Simulation summary

PBEsol+D3(BJ) predicts that the (0001) face of β-Si3N4 (5.8 Å film) has a computed band gap of 2.35 eV. Experiment gives bulk Si3N4 (γ, spinel, Fd-3m) a band gap of 5.05 eV (direct).
PBEsol predicts that the (11-20) face of SnGe4STe4 (space group R3m, rhombohedral) (4.2 Å film) has a computed band gap of 0.67 eV.
PBEsol gives Ti2WMoSi4 (space group Pmm2) a computed band gap of 0.00 eV.
PBEsol predicts that wurtzite ZnSe (space group P63mc) has a computed band gap of 1.28 eV. Measurements on it find a band gap of 2.83 eV (wurtzite).
rSCAN predicts that BiSb (space group R3m, rhombohedral) (remark: doubtful: the gap is so narrow that the bands may be crossed or inverted) has a computed band gap of 0.08 eV.
PBE+D3(BJ) predicts that Ga4SeS2Te3 (space group Cm, monoclinic) has a computed band gap of 0.00 eV.
PBEsol gives the (010) surface of Ta3CN2 (space group Amm2) (13.7 Å film) a computed band gap of 0.00 eV.
PBE0 predicts that a sheet of SnBiSbTe4 (space group R3m, rhombohedral) (2 layers) has a computed band gap of 1.25 eV.
vdW-DF-cx gives the (010) face of NiSi (space group Pmmn, orthorhombic) (11.4 Å film) a computed band gap of 0.00 eV. In the lab, bulk NiSi (Pnma) shows a band gap of 0 eV (a metal, no gap).
WC gives LaRhGe3 (space group I4mm, tetragonal) a computed band gap of 0.00 eV. When LaRhGe3 (I4mm) is measured, the band gap is 0 eV (a metal, no gap).
r2SCAN predicts that the (11-20) surface of In3NPAs (space group P3m1) (4.0 Å film) has a computed band gap of 1.85 eV.
rev-vdW-DF2 gives a sheet of WSeTe (space group P63mc) (3 layers) a computed band gap of 0.29 eV.
HSE06 gives the (010) face of ScAlN2 (space group Pmmn, orthorhombic) (4.4 Å film) a computed band gap of 2.77 eV.
HSE06 gives Sn3WS4Se4 (space group P-6m2, hexagonal) a computed band gap of 0.00 eV.
GW (G0W0 from PBE) gives tetragonal SrTiO3 a computed band gap of 3.47 eV. Experiment gives SrTiO3 (I4/mcm) a band gap of 3.2 eV (single crystal, 4.2 K, spectroscopic ellipsometry).
PBEsol gives the (10-11) face of Ag (space group R-3m, rhombohedral) (7.4 Å film) a computed band gap of 0.00 eV. In experiments on bulk Ag (Fm-3m), the band gap is 0 eV (a metal, no gap).
HSE06 predicts that the (11-20) surface of CuPt-ordered GaAlAs2 (space group R3m) (6.1 Å film) has a computed band gap of 0.92 eV.
r2SCAN predicts that a sheet of WMoO6 (space group Amm2, orthorhombic) (1 layer) has a computed band gap of 0.31 eV.
HSE06 gives In2TeSe (space group R3m, rhombohedral) a computed band gap of 0.62 eV.
MS2 predicts that Ge4S2SeTe (space group Pm, monoclinic) has a computed band gap of 0.78 eV.
LDA predicts that the (010) surface of TiVCo2Si2 (space group P21/m) (5.4 Å film) has a computed band gap of 0.00 eV.
GLLB-SC gives a sheet of B3P2N a computed band gap of 1.76 eV.
PBE predicts that RbK5F6 (space group C2/m, monoclinic) has a computed band gap of 6.18 eV.
LAK gives CsTlF3 (space group Fm-3m, cubic) a computed band gap of 2.59 eV.